Simulation summary

compound, space group, case, lab value, theory, remark, result
InBiCl6, "P312, No. 149", -, -, HSE06+D3, -, unit cell dimension a 6.743 Å; cell parameter along the c axis 6.195 Å; mass density 3.652 g/cm³; average nearest-neighbor distance 2.557 Å
Sc6InAgZn4, "I4/mmm, No. 139", -, -, r2SCAN+SOC, -, formation energy -0.43 eV atom⁻¹
RbMg4Sb3, "P4/mmm, No. 123", external pressure of 4 GPa, -, WC, -, V/N 27.3 Å³/atom
InGaAl4P2As4, "Cm, No. 8", -, -, HISS+SOC, -, theoretical E_gap 2.35 eV
MgTe, "Fm-3m, No. 225", under biaxial strain of +1% in the (001) plane, unstrained MgTe (F-43m): band gap 3.5 eV (quoted in the Experimental column of Table 1), HSE06, -, theoretical E_gap 0.94 eV
1T-SnSe2, -, -, "thermal conductivity 6.9 W/(m K) (single crystal, in the basal plane, 300 K, laser flash), thermal conductivity 0.9 W/(m K) (single crystal, along c, 300 K, laser flash)", r2SCAN+D3(BJ), -, minimum optical phonon frequency ω_min at the Γ point (imaginary modes negative) 123.0 cm-1; orientation-averaged phonon thermal conductivity at 300 K 6.846 W/(m·K); lattice thermal conductivity κ_⊥ (normal to c) at 300 K 9.692 W/(m·K); lattice thermal conductivity κ_L along c at 300 K 1.154 W/(m·K); directionally averaged lattice thermal conductivity at 300 K without isotope scattering 6.979 W/(m·K)
HfNi3Zn4, I4/mmm, -, -, r2SCAN, without LO-TO splitting, top zone-centre optical mode 275 cm-1
InGa4PAs4, "R3m, No. 160", under biaxial strain of +1.5% in the (0001) plane, -, r2SCAN, -, minimum optical phonon frequency ω_min at the Γ point (imaginary modes negative) 40.30 cm-1
GeZr2C3, "P3m1, No. 156", -, -, r2SCAN-L, doubtful, CBM effective mass 0.61 m₀
MgZrZn, P4/nmm, -, -, PBEsol, -, density of electronic states g(E) within roughly 0.2 eV on either side of the Fermi level 0.560 states/eV per atom
ordered Cd0.6Hg0.4Te, "R3m, No. 160", -, -, PET-OMAD-S+D3(BJ) (machine-learned potential), without LO-TO splitting, top zone-centre optical mode 164 cm-1
Ti2Se3, "R-3c, No. 167", under biaxial strain of +1% in the (0001) plane, -, LDA, -, minimum optical phonon frequency ω_min at the Γ point (imaginary modes negative) 90.84 cm-1